- perovskite CaS3Zr (Pnma, no. 62): r²SCAN cell volume per atom 22.3 Å³ per atom
- AgCu2PS4 (Pmn21): r²SCAN cell volume per atom 18.5 Å³ per atom
- Ir5Ga (P63/mcm): r²SCAN cell volume per atom 14.2 Å³ per atom
- Cl2Mg (P4_2/nmc, no. 137): r2SCAN+rVV10 cell volume per atom 25.6 Å³ per atom [experiment: Cl2Mg (P-3m1): volume 22.68 Å³/atom (diffraction)]